DFT results

| compound | symmetry | case | theory | remark | result | observed |
|---|---|---|---|---|---|---|
| GeSiO4 | Cmmm | - | PET-MAD-S 1.6 (machine-learned potential) | without LO-TO splitting | highest phonon wavenumber at q = 0 (without LO–TO splitting) 888 cm^-1 | - |
| Co2GePd2Si5 | P4mm | - | PBEsol | - | E_form -0.27 eV per atom | - |
| ordered HfGe0.5Si0.5O4 | I-4m2 | - | LAK | - | atomic volume 11.3 Å³ per atom | - |
| MoSeTe | C2/m | - | GW (G0W0@PBE) | - | calculated energy gap 0.82 eV | - |
| CAsH6F | - | sheet | rev-vdW-DF2 | doubtful | VBM depth below vacuum 6.67 eV | - |
| lutetium tantalate (LuTaO4) | P-4m2 | - | LDA | - | E_form -3.59 eV per atom | - |
| silica (SiO2) | I-4 | +0.75% biaxial strain in the (110) plane | PBE | - | atomic volume 16.8 Å³ per atom | unstrained SiO2 (P3221): volume 12.56 Å³/atom (diffraction) |
| InBi | Pmmn | - | PBEsol | without LO-TO splitting | highest phonon wavenumber at q = 0 (without LO–TO splitting) 117 cm^-1 | - |
| Cu2CoSnS4 | Fmm2 | +2% uniaxial strain along [001] | PBE | - | net magnetic moment μ 0.00 μ_B/atom | - |
| titanium bismuth scandium oxide TiBiSc2O6 | R3 | - | revPBE | - | net magnetic moment μ 0.08 μ_B/atom | - |
| PbSnSe2 | R-3m | - | PBE | without LO-TO splitting | highest phonon wavenumber at q = 0 (without LO–TO splitting) 137 cm^-1 | - |
| chalcopyrite CdSnAs2 | I-42d | - | optB88-vdW | without LO-TO splitting | highest phonon wavenumber at q = 0 (without LO–TO splitting) 207 cm^-1 | - |